Cr3Ge in Pm-3n, +1% biaxial strain in the (001) plane; PBE; volume: 12.2 Å³ per atom
PbCdSeTe in #160, +0.8% uniaxial strain along [0001]; PBEsol; volume: 27.6 Å³ per atom
zinc-blende SnC in F-43m; PET-MAD-S 1.6 (machine-learned potential); volume: 16.1 Å³ per atom
hexagonal BaTiO₃ in #194, -1% uniaxial strain along [0001]; rigid-ion Morse (force field); volume: 13.2 Å³ per atom [experimental value: unstrained BaTiO3 (P63/mmc): volume 13.21 Å³/atom (296 K, diffraction)]